Computed values

Within PBEsol, Ta2BaS6 (space group C2/m) (+1% biaxial strain in the (100) plane) is found to have a theoretical smallest direct gap of 1.168 eV.
HfCaCl6 (space group R-3) was studied in WC, where its theoretical smallest direct gap equals 4.093 eV.
Within rVV10, silicon disulfide (space group P42/nmc) (on the lattice of GeS2) is found to have a theoretical smallest direct gap of 1.681 eV.
Within r2SCANh, AlYB2O6 (space group R-3) is found to have a theoretical smallest direct gap of 7.233 eV.
Within HSE06, Bi2Rb3Cs3 (space group P3m1) (+1.6% biaxial strain in the (0001) plane) is found to have a theoretical smallest direct gap of 0.411 eV, an energy relative to the unstrained cell of 1.991 meV/atom and a mean in-plane stress, positive in tension of 0.348 GPa.
Zn4CdSeTe4 (space group Cm) (+1.2% shear strain between [0001] and [1-100]) was studied in r²SCAN, where its theoretical smallest direct gap equals 0.807 eV.
When unstrained LiO (P63/mmc) is measured, the optical gap is 3.0 eV (powder, 295 K, UV/Vis diffuse reflectance). hexagonal lithium peroxide (-1.5% biaxial strain in the (10-10) plane) was studied in HSE06, where its theoretical smallest direct gap equals 4.733 eV, its energy relative to the unstrained cell equals 2.458 meV/atom and its mean in-plane stress, positive in tension equals -2.880 GPa.
Within r2SCAN+rVV10, BiScS3 (space group R3c) (-2% biaxial strain in the (0001) plane) is found to have a theoretical smallest direct gap of 1.815 eV.
Within PBE0, ZnPbSe2 (space group I-42d) is found to have a theoretical smallest direct gap of 2.514 eV.
C7H8O2Te (space group P-1) (+1.5% uniaxial strain along [010]) was studied in r2SCAN+D3(BJ), where its theoretical smallest direct gap equals 2.249 eV.
Within vdW-DF-C09, tungsten hexachloride (space group R-3) (at 1.5 GPa) is found to have a theoretical smallest direct gap of 1.293 eV.
Within PBE0@PBE, AlGa2InAs4 (space group Pm) (-1.5% uniaxial strain along [100]) is found to have a theoretical smallest direct gap of 1.725 eV.
Within PBEsol, Hf2GeSiO8 (space group I-4) (+1% biaxial strain in the (001) plane) is found to have a theoretical smallest direct gap of 4.478 eV.
TaBa5Sb3O15 (space group P3m1) (on the lattice of Sr5TaSb3O15) was studied in TPSSh, where its theoretical smallest direct gap equals 2.475 eV.
Au8SF6 (space group R-3) was studied in HSE06, where its theoretical smallest direct gap equals 1.111 eV.
Experiment gives unstrained ZnS (sphalerite, F-43m) a band gap of 3.6 eV (at Γ). ZnS (space group P3m1) (-2% biaxial strain in the (10-10) plane) was studied in GW (G0W0@r2SCAN) (remark: doubtful: the k-mesh, or the interpolation on it, may be too coarse), where its theoretical smallest direct gap equals 3.582 eV.
Within HSE06, Al2In3As3Sb2 (space group Imm2) is found to have a theoretical smallest direct gap of 0.825 eV and a median energy of the optical transitions of 4.185 eV.
C10H8N3O6V (space group C2) was studied in r2SCAN+D3(BJ), where its theoretical smallest direct gap equals 3.264 eV.
Within ωB97X, C6H10O6 (space group C2) is found to have a theoretical smallest direct gap of 11.62 eV.
ZnCd4S5 (space group R3m) (+2.4% biaxial strain in the (0001) plane, other dimensions held) was studied in HSE06, where its theoretical smallest direct gap equals 2.124 eV.
C18H10S4 (space group P-1) (at 2 GPa) was studied in DD-RSH-CAM, where its theoretical smallest direct gap equals 1.724 eV.
inverse perovskite Sr3GeO (space group Pnma) (+2.4% uniaxial strain along [010]) was studied in LDA, where its theoretical smallest direct gap equals 0.173 eV.
Sn4LiNaCl10 (space group I422) (at 4 GPa) was studied in HSE06@PBE, where its theoretical smallest direct gap equals 3.546 eV.
CsAlTe2 (space group Immm) (at 8 GPa) was studied in HSE06, where its theoretical smallest direct gap equals 2.256 eV.
Zn5MgS3Te3 (space group P3m1) (+1.5% uniaxial strain along [11-20], other dimensions held) was studied in PBEsol, where its theoretical smallest direct gap equals 0.392 eV.
Within PBE0, Sc6TeO12 (space group R-3) (at 8 GPa) is found to have a theoretical smallest direct gap of 6.516 eV and a median energy of the optical transitions of 11.08 eV.
Within GW (G0W0@r2SCAN), Cu2Cs4PSb (space group Amm2) is found to have a theoretical smallest direct gap of 1.986 eV.
Within B3LYP, Cu2InGaSe2Te2 (space group C2) is found to have a theoretical smallest direct gap of 1.185 eV.
C6H8N8O8 (space group C2/m) (at 6 GPa) was studied in DD-PBE0, where its theoretical smallest direct gap equals 2.444 eV.
Al5GaP5As (space group P3m1) (-3.6% biaxial strain in the (0001) plane, other dimensions held) was studied in HSE06, where its theoretical smallest direct gap equals 2.829 eV, its hole mass (harmonic mean over directions) equals 0.381 m_e, its energy relative to the unstrained cell equals 40.14 meV/atom and its mean in-plane stress, positive in tension equals -9.163 GPa.
Within rev-vdW-DF2, BSe (space group R-3m) (at 4 GPa) is found to have a theoretical smallest direct gap of 2.761 eV.
As measured, TaBiBa2O6 (R-3) has a band gap of 3.2 eV (film, 40 nm, optical absorption). Within HSE06, monoclinic TaBiBa2O6 (-1.5% biaxial strain in the (010) plane) is found to have a theoretical smallest direct gap of 3.603 eV, a hole mass (harmonic mean over directions) of 0.388 m_e, an energy relative to the unstrained cell of 6.173 meV/atom and a mean in-plane stress, positive in tension of -4.009 GPa.